Computed values

Ga2AlN3 (C2221) by r²SCAN → computed widest gap near the Fermi level 2.996 eV, computed gap between filled and empty levels 2.996 eV [expt.: Ga2AlN3 (alloy, P63mc): band gap = 4.09 eV (film, photoluminescence peak)]